Calculated properties

Compound  Symmetry  Theory  Elastic constant C44 [GPa]  Poisson's ratio (Hill average)  Longitudinal speed of sound in a polycrystal [km/s]  Transverse speed of sound in a polycrystal [km/s]  Elastic Debye temperature [K]  measured
Rh  Fm-3m  PBEsol  211.9  0.255  6.462  3.706  515.4  C44 184 GPa (single crystal), Poisson's ratio 0.26 (fcc, 293 K), longitudinal speed of sound 6.194 km/s (298 K), transverse speed of sound 3.64 km/s, Debye temperature 478 K (from the low-temperature heat capacity, on a sample of 99.98% purity)